Compound; Symmetry; Case; Method; Remark; Theoretical band gap [eV]; expt.
(11-20) CaAuAs surface; P6_3mc; t_film = 8.8 Å; HISS; -; 1.34; -
Nb2IrAl3; -; (10-10) film, about 9 Å thick (on the ordered crystal's own axes); HISS; -; 0.00; -
Ti3Mo2; R-3m; -; HSE12s; -; 0.00; -
HoCsSe2; R-3m; -; r2SCAN; -; 1.09; -
In5P4As; I-4; (100) surface, 18.7 Å film; MS2; -; 1.10; -
Hf3Zn2In; -; film with its surfaces parallel to the (101) planes, ~12 Å thick ({301} of the parent tetragonal lattice), outermost Zn replaced by Ag; HSE06; -; 0.00; -
(10-10) MgCd3Zn2S6 surface; P31m; t_film = 12.0 Å; HSE12; -; 3.48; -
Y4CSb2; Fmmm; -; HSE06; -; 0.00; -
Zr2Zn3Al3; Pmmm; -; OFR2; -; 0.00; -
RuAgCu2; -; film with its surfaces parallel to the (11-20) planes, ≈8 Å thick, Ag → Pt substitution at the outermost Ag sites; MS1; -; 0.00; -
YAlNb2O8; C2; -; LDA; -; 2.69; -
PbHfO3 (lead hafnium oxide); P2_1/m; (010) facet, t_film = 6.9 Å; LAK; -; 3.46; bulk PbHfO3 (perovskite, Pbam): band gap = 3.4 eV (optical measurement)
Sc2S; P4/nmm; -; v2-sregTM; -; 0.00; -
In2GaP2Sb; Cm; -; SCAN+rVV10; doubtful: the gap is so narrow that the bands may be crossed or inverted; 0.07; -
BaCrO4 (barium chromate(VI)); I4_1/amd; -; r2SCAN; -; 2.67; BaCrO4 (Pnma): optical gap = 2.63 eV (at an unstated temperature)
(001) Ag4Zn surface; C2/m; t_film = 9.0 Å; vdW-DF3-opt2; -; 0.00; -